Computed values

cubic SrHfO3 (space group Pm-3m) / QSGW with the vertex / quasiparticle band gap from QSGW including vertex corrections: 6.94 eV / minimum direct band gap from QSGW with vertex corrections: 7.26 eV; vs experiment: band gap 6.1 eV (cubic perovskite); SrHfO3 (Pnma): band gap 6.1 eV (film, spectroscopic ellipsometry)